{"formula": "Mg4HgSeTe4", "sg": "Imm2", "xc": "PBEsol", "formation energy [eV per atom]": -0.72}
{"formula": "HfS3", "sg": "P21/m", "case": "+3% uniaxial strain along [010]", "xc": "HSE06+D3", "unit-cell edge length a [angstrom]": 5.051, "lattice parameter b [angstrom]": 3.685, "c lattice constant [angstrom]": 9.044, "calculated density [g/cc]": 5.459, "⟨d_NN⟩ [angstrom]": 2.321, "smallest first-neighbour distance of hafnium [angstrom]": 2.589, "measured": "HfS3 (monoclinic ZrSe3-type, P21/m): a = 5.114, b = 3.608, c = 8.974 Å (powder XRD, on the paper's own axes); unstrained HfS3 (P21/m): density 5.7 g/cm³"}
{"formula": "SrCu2O2", "sg": "I41/amd", "case": "+2% uniaxial strain along [001]", "xc": "HSE06", "calculated VBM–CBM gap [eV]": 3.14, "measured": "unstrained SrCu2O2 (I41/amd): band gap 3.3 eV"}
{"formula": "Mo3AsP2", "sg": "R32", "xc": "LAK", "density of states N(E) averaged over approximately E_F ± 0.4 eV [states/eV per atom]": 0.396}
{"formula": "Ir2RhNi", "sg": "I-4m2", "xc": "PET-OMat-S (machine-learned potential)", "compression modulus [GPa]": 286}
{"formula": "Fr2AsCl5", "sg": "I4mm", "xc": "TASK", "remark": "doubtful", "conduction-band effective mass [m_0]": 3.20}
{"formula": "Mn2Ge", "sg": "P63/mmc", "case": "-1% biaxial strain in the (0001) plane", "xc": "r2SCAN", "strain along the (0001) plane normal [%]": 0.223}
{"formula": "LaSeCl", "sg": "F-43m", "xc": "vdW-DF-C09", "compression modulus [GPa]": 63}
{"formula": "MnFe3", "sg": "Pm-3m", "xc": "LDA", "remark": "doubtful", "V/N [A^3/atom]": 9.9}
{"formula": "As2SSe2", "sg": "R-3m", "xc": "CHGNet 0.3.0+D3(BJ) (machine-learned potential)", "V/N [A^3/atom]": 21.5}
{"formula": "MgCdO2", "sg": "R3m", "xc": "r2SCAN", "calculated minimum vertical band gap [eV]": 1.183}
{"formula": "Ba3IrO6", "sg": "C2/m", "xc": "MACE-MPA-0 (machine-learned potential)", "remark": "not the ground state; without LO-TO splitting", "highest optical phonon frequency at Γ [cm-1]": 657}
{"formula": "SiGe7", "sg": "R3", "xc": "PET-OMat-S (machine-learned potential)", "formation energy [eV per atom]": 0.13}
{"formula": "Ti2TaZrN4", "sg": "I4/mmm", "case": "on the lattice of Ti2TaNbN4", "xc": "LDA", "calculated VBM–CBM gap [eV]": 0.00}
{"formula": "Cs2NaHgF6", "sg": "Fm-3m", "case": "at 4 GPa", "xc": "r2SCAN", "lowest optical-branch frequency at the BZ center (negative for an imaginary mode) [cm-1]": 76.12}
{"formula": "NaCa2PO", "sg": "P4/mmm", "xc": "SOGGA", "formation energy [eV per atom]": -1.59}
{"formula": "V3PtN", "sg": "Pm-3m", "xc": "r2SCAN", "remark": "without LO-TO splitting", "highest optical phonon frequency at Γ [cm-1]": 708}
{"formula": "rutile TiO2", "sg": "P42/mnm", "xc": "PBEsol", "remark": "without LO-TO splitting", "highest optical phonon frequency at Γ [cm-1]": 794, "measured": "highest zone-centre phonon 826 cm⁻¹ (rutile, B2g, highest Raman-active mode)"}
{"formula": "tin", "sg": "P-62m", "xc": "mBEEF", "density of states N(E) averaged over approximately E_F ± 0.2 eV [states/eV per atom]": 0.550}
{"formula": "InGaAt6", "sg": "C2", "xc": "r2SCAN+D4", "remark": "doubtful: it includes the strain energy of another functional's geometry", "formation energy [eV per atom]": -0.64}
{"formula": "KTlPb2Br6", "sg": "R3", "xc": "r2SCAN", "V/N [A^3/atom]": 38.6}
{"formula": "SrGeAs2O8", "sg": "C2/m", "case": "on the lattice of SrGeP2O8", "xc": "CAM-B3LYP", "calculated minimum vertical band gap [eV]": 8.653}
{"formula": "TiCr2CN2", "sg": "P3m1", "xc": "HSE06", "remark": "doubtful", "compression modulus [GPa]": 304}
{"formula": "ZrVSi", "sg": "P4/nmm", "case": "on the lattice of NbVSi", "xc": "r2SCAN", "bulk resistivity × MFP, c direction [10⁻¹⁶ Ω m²]": 22.54}